Simulation summary

thorium nitride fluoride [No. 166] by r2SCAN+rVV10 → V/N 15.6 Å3/atom
CaGa4 [C2/m], (010) surface by r²SCAN → surface energy 0.70 J m⁻²
Mg2IrH7 [R-3m] by r²SCAN → V/N 8.7 Å3/atom
Cs1 H1 Se1 Si1 [No. 11], (001) surface plane by r2SCAN+rVV10 → ionization energy 3.40 eV
Ba1 Os2 Si2 [No. 139] by GGA-PBE → E<sub>f</sub> -0.39 eV/atom
GaP, doped with 10^17.5 cm⁻³ Zn and 10^17.3 cm⁻³ S, grown at 1000 °C with anion share 0.6 by VASP (PBEsol) → log10 of the hole concentration in cm⁻³ 17.01, log₁₀ of the concentration of compensating charges in cm⁻³ 17.3, solid solubility as log10(atoms/cm³) 20.48, dopant supersaturation -0.766 eV
Si: silicon with 1 B and 1 C added, in charge state +1, structure 1a8c9e by our DFT code (PBEsol) → energy referenced to the starting point -2.34 eV
Cu4 Ge4 Zr3 [No. 71], (121) surface plane by r²SCAN (remark: on (121), nearest to Cu and Zr) → E<sub>a</sub>(NH<sub>3</sub>* dissociation, r2SCAN) 1.07 eV, NH<sub>3</sub> dissociation TS energy (r2SCAN) -0.22 eV
Er1 Ni2 Si2 [No. 129] by r²SCAN → V/N 14.4 Å3/atom; vs experimental value: Er1 Ni2 Si2 (I4/mmm): volume 14.84 Å³/atom (295 K, diffraction)
Cu5 Ni2 Zn4 [No. 12] by r²SCAN → calculated bandgap energy 0.00 eV
NaAlTe2 [I-42d] by HSE → calculated smallest direct gap 3.09 eV
Ac1 La2 [No. 191], (21-30) surface plane by GGA-PBE → vacuum work function 3.02 eV
La2CuGaSi [Cmcm] by r²SCAN → E<sub>f</sub> -0.66 eV/atom
Pd3AuH2 [Cmmm] by r2SCAN+rVV10 → E<sub>f</sub> -0.07 eV/atom
Ba1 Pt2 Ra1 Si2 [No. 4] by r²SCAN → V/N 25.3 Å3/atom
Ca2 Ga1 Pd3 [No. 166] by r²SCAN → magnetic moment per atom 0.00 μ_B/atom